Computed values

Within PBEsol, C incorporated on the N sublattice (next to 3 Ga and 3 In) in GaIn₂N₆Sc₃ (#164) (site fraction 1/18) (remark: doubtful: the moment doesn't fit the electron count, so bands are partly filled on this k-mesh) is found to have a theoretical largest energy gap near the Fermi level of 0.294 eV and a theoretical energy gap between occupied and unoccupied states of 0.000 eV. A neutral Si-site vacancy (site 5 of 8) in Ge₅Si₈Sn (#8) (supercell size: 28 atoms, reference: pure elements) was studied in PBEsol, where its formation enthalpy equals 1.53 eV. Within PET-OMAD-S (machine-learned potential), Al₃V₅ (#139) is found to have a lowest zone-center optical phonon frequency (negative if imaginary) of 157.2 1/cm. Within LDA, a (001) surface slab of Ga₃Mg₂Pd₂ (film thickness ~12 Å, plane indexed on the ordered lattice, Zn replacing the outermost Ga atoms) (remark: doubtful) is found to have a mean density of states in a window of roughly ±0.2 eV centred on E_F of 0.338 states/eV per atom. Within SevenNet-0 (machine-learned potential), the (110) surface of TaRuCoZn (F-43m) (12.7 Å film) is found to have an E_surf of 1.66 J m-2. MgOs₂Ti (#65) was studied in r²SCAN, where its bulk modulus B_0 equals 187 GPa. Zn incorporated on the Ga sublattice in Ga₂MgZr (#123) (site fraction 1/16) was studied in HSE06, where its mean density of states in a window of roughly ±0.4 eV centred on E_F equals 0.251 states/eV per atom. Within r2SCAN+rVV10, Al₃MnSi₂Zr₃ (#189) is found to have a mean density of states in a window of roughly ±0.4 eV centred on E_F of 0.479 states/eV per atom. A (112̄0)-oriented surface of ORa (#194) (d_slab = 11.6 Å) was studied in HSE06, where its average distance from each atom to its closest neighbor equals 2.639 Å, its height difference between the highest and lowest nuclei in the film equals 10.16 Å and its minimum distance between any two atoms equals 2.614 Å. wurtzite GaP (#186) was studied in HSEsol, where its theoretical largest energy gap near the Fermi level equals 2.152 eV and its theoretical energy gap between occupied and unoccupied states equals 2.152 eV. Experimentally, GaP (P63mc) has a band gap of 2.19 eV (nanostructure, film, 10 K, photoluminescence excitation). A (1 1 0)-oriented surface of Mg₂Pd₃Zn (#123) (d_slab = 4.2 Å) was studied in WC (remark: doubtful: it includes the strain energy of another functional's geometry), where its E_surf equals 1.41 J m-2. A two-dimensional structure of O₃SnZr (#148) (layer number N = 1) was studied in rVV10, where its hole effective mass m_h* harmonically averaged over directions equals 1.560 m0. Within SevenNet-0 (machine-learned potential), a neutral Sn-on-Sr antisite defect in SeSnSrTe (#25) (supercell size: 32 atoms, reference: pure elements) is found to have a formation enthalpy of 3.21 eV. Within SevenNet-l3i5 (machine-learned potential), a (101̄0)-oriented surface of Al₃La₃Si₂Zn (#189) (d_slab = 12.5 Å) is found to have an E_surf of 0.86 J m-2. Within HSEsol+SOC, the (110) surface of TaNbW2 (P4/mmm) (11.3 Å film) is found to have a theoretical bandgap energy of 0.00 eV. Within vdW-DF2, a neutral H interstitial in LiOsCl6 (C2/m) (32-atom cell) (remark: doubtful) is found to have a net magnetic moment of the simulation cell (spin only) of 0.138 Bohr magnetons and a maximum atom-resolved spin moment of 1.761 Bohr magnetons.